First-principles data

Calculations on Al4CuIr (Cmmm, no. 65) with revPBE yield a theoretical bandgap of 0.00 eV. With TPSS, we obtain for MgCu2-type Pd2Ba (+0.8% biaxial strain in the (001) plane) a theoretical bandgap of 0.00 eV. With HSE06@PBE, we obtain for SnGeO2 (P4/nmm) (+0.75% biaxial strain in the (001) plane) a theoretical bandgap of 1.64 eV. Calculations on In7P5As2 (R3m) (+1.5% biaxial strain in the (0001) plane, other dimensions held) with PBE+D3(BJ) yield a theoretical bandgap of 0.00 eV. Calculations on BaHCl (P63/mmc, no. 194) (on the lattice of SrHCl) with RPBE yield a theoretical bandgap of 3.68 eV. Calculations on a sheet of In3GaSe3S with HSE06@PBE yield a theoretical bandgap of 2.21 eV. With PW91, we obtain for Cu4Zr3Ge2 (P-62m, no. 189) (+2% uniaxial strain along [1-100], other dimensions held) a theoretical bandgap of 0.00 eV. Calculations on Au2NaLa3O6 (C2/m, no. 12) with PBEsol0 yield a theoretical bandgap of 4.70 eV. With PBE+D3(BJ), we obtain for NbFeTe3 (P21/m, no. 11) (spins alternating (010) planes) a theoretical bandgap of 0.00 eV. With rev-vdW-DF2, we obtain for GeBiGaTe4 (R3m, no. 160) (+1% biaxial strain in the (0001) plane) a theoretical bandgap of 0.00 eV. With DFT-PBEsol, we obtain for Al4NiPtRu2 (P4/mmm, no. 123) (on the lattice of Co2PtNiAl4) a theoretical bandgap of 0.00 eV. Calculations on Pb2K2PSb (P3m1, no. 156) with PW91 yield a theoretical bandgap of 0.30 eV. When Se (P21/c) is measured, the optical gap is 2.2 eV (300 K, optical transmission). With DFT (LDA), we obtain for monoclinic Se (P21/c, no. 14) a theoretical bandgap of 1.11 eV. With HSE06@PBE, we obtain for a nanosheet of MoS2 a theoretical bandgap of 2.18 eV. With optB88-vdW, we obtain for In4P3N (P-43m) (+1.6% biaxial strain in the (001) plane) a theoretical bandgap of 0.00 eV. In experiments on CsI (Pm-3m) at ambient pressure, the band gap is 6.4 eV (host lattice of activated phosphor). Calculations on CsCl-type CsI (Pm-3m, no. 221) (at 4.5 GPa) with TASK yield a theoretical bandgap of 5.64 eV. With rev-vdW-DF2, we obtain for ordered Ga0.5Al0.5N (P3m1, no. 156) a theoretical bandgap of 2.63 eV. Calculations on Al4RhCo3 (Im-3m, no. 229) (on the lattice of Ru3RhAl4) with RPBE yield a theoretical bandgap of 0.00 eV. Calculations on SnTlF3 (Pm-3m, no. 221) with DFT-PBE yield a theoretical bandgap of 0.62 eV. With DFT-HSE06, we obtain for ordered Mg0.75Zn0.25O (Cmmm, no. 65) a theoretical bandgap of 4.95 eV. With DFT-PBE, we obtain for Li2TaNbO6 (R3) (at 6 GPa) a theoretical bandgap of 3.53 eV. Calculations on HgSbSe2 (R-3m, no. 166) with DFT-r2SCAN yield a theoretical bandgap of 0.00 eV. Measurements on unstrained BiAgCs2Br6 (cubic) find a band gap of 1.95 eV. With DFT-r2SCAN, we obtain for BiAgCs2Br6 (P4/mmm, no. 123) (+3% uniaxial strain along [100]) a theoretical bandgap of 0.00 eV. Calculations on TiZrPb2O6 (P4mm, no. 99) with DFT-HSE06 yield a theoretical bandgap of 3.07 eV. With r2SCAN0, we obtain for TiSi3C4 (P3m1, no. 156) a theoretical bandgap of 2.40 eV. Calculations on a sheet of AgF with DFT-r2SCAN yield a theoretical bandgap of 0.31 eV. Calculations on AlInO3 (R3m, no. 160) with vdW-DF yield a theoretical bandgap of 0.70 eV. Calculations on BaAgTeF (P4/nmm) with DFT-r2SCAN yield a theoretical bandgap of 2.18 eV. Calculations on NiCo3RuSi10 (Imm2, no. 44) (+3% biaxial strain in the (001) plane) with LAK yield a theoretical bandgap of 0.00 eV. In the lab, unstrained AlP (phase not stated) shows a band gap of 2.45 eV (approximate). With DFT-PBE, we obtain for wurtzite AlP (P63mc) (-1% biaxial strain in the (0001) plane) a theoretical bandgap of 1.96 eV. With GW (G0W0 from PBE), we obtain for KNbO3 (Amm2) (started as Amm2) a theoretical bandgap of 3.57 eV. With DFT-r2SCAN, we obtain for a sheet of Pt2SeTe (on the lattice of Pt2STe) a theoretical bandgap of 0.00 eV.